Calculated properties

rock-salt SYb; r2SCAN-L; volume: 22 Å^3/atom; vs experiment: volume = 22.87 Å³/atom (diffraction)
Cr2SiO4 [Fddd]; SCAN; volume: 11 Å^3/atom; vs experiment: volume = 10.89 Å³/atom (diffraction)
1T-S2Sn; r2SCAN; volume: 24 Å^3/atom
C15 Bi2Rb; AM05; volume: 36 Å^3/atom